Simulation summary

B2CSe (space group I-42d, No. 122) / r²SCAN / mean atomic volume: 9.9 A^3/atom
Hf3NbAl2C2 (space group P3m1) / PBEsol / mean atomic volume: 15.7 A^3/atom
Sn4Sb2Te5Se3 (space group P1, No. 1) / r²SCAN / mean atomic volume: 32.5 A^3/atom
BeCa2N2 (space group I4/mmm, No. 139) / PET-MAD-S 1.6 (machine-learned potential) / mean atomic volume: 14.5 A^3/atom
Ir4ZrHf (space group F-43m, No. 216) / MS-B86bl / mean atomic volume: 16.5 A^3/atom
U2N2Te (space group I4/mmm, No. 139) / PBEsol+D3(BJ)-ATM / mean atomic volume: 17.5 A^3/atom; vs experiment: volume 19.73 Å³/atom (diffraction)
TaFePb2O6 (space group I4/m, No. 87) / r²SCAN (remark: not the ground state) / mean atomic volume: 12.8 A^3/atom
Cu8Ir (space group I4/mmm, No. 139) / PBEsol / mean atomic volume: 11.8 A^3/atom
RuFeBe2Si2 (space group Amm2, No. 38) / r²SCAN / mean atomic volume: 10.4 A^3/atom
Rb2CaCl2I2 (space group I4/mmm) / PET-MAD-S 1.6 (machine-learned potential) / mean atomic volume: 38.4 A^3/atom
IrCo3Ce2B4C2 (space group C222, No. 21) / r²SCAN / mean atomic volume: 11.3 A^3/atom
GeSiO4 (space group I41md) / MACE-MPA-0 (machine-learned potential) / mean atomic volume: 8.9 A^3/atom
HfCuKS3 (space group Cmcm, No. 63) / PET-OMat-S (machine-learned potential) / mean atomic volume: 21.7 A^3/atom
Pt3RuZr4Ge4 (space group Pm, No. 6) / PET-OMat-S (machine-learned potential) / mean atomic volume: 17.3 A^3/atom
InZnPd2 (space group Fm-3m, No. 225) / MACE-MPA-0 (machine-learned potential) / mean atomic volume: 16.3 A^3/atom
Al2InP2As (space group P63mc, No. 186) / r²SCAN / mean atomic volume: 23.0 A^3/atom
Al2MgS4 (space group I-42m, No. 121) / PBEsol / mean atomic volume: 21.4 A^3/atom; vs experiment: Al2MgS4 (Pnma): volume 19.10 Å³/atom (diffraction)
NbRbI2Cl4 (space group P-1, No. 2) / r²SCAN / mean atomic volume: 34.2 A^3/atom
BaNiZnGe2 (space group F222) / HSE06 / mean atomic volume: 20.3 A^3/atom
PtNi3V2Si6 (space group Fmm2, No. 42) / PBEsol / mean atomic volume: 13.9 A^3/atom
Hg5Zn3Se4Te4 (space group Cm, No. 8) / PBEsol / mean atomic volume: 29.1 A^3/atom
Ir4Ta2ScYSb2P2 (space group Pm, No. 6) / PBEsol / mean atomic volume: 19.1 A^3/atom
Heusler PbPd2Dy / r²SCAN / mean atomic volume: 20.1 A^3/atom
PtNbS3Se (space group Pm, No. 6) / GFN1-xTB (tight binding) (remark: doubtful: it relaxed to a cell whose proportions differ from the given one's by over 8%) / mean atomic volume: 17.1 A^3/atom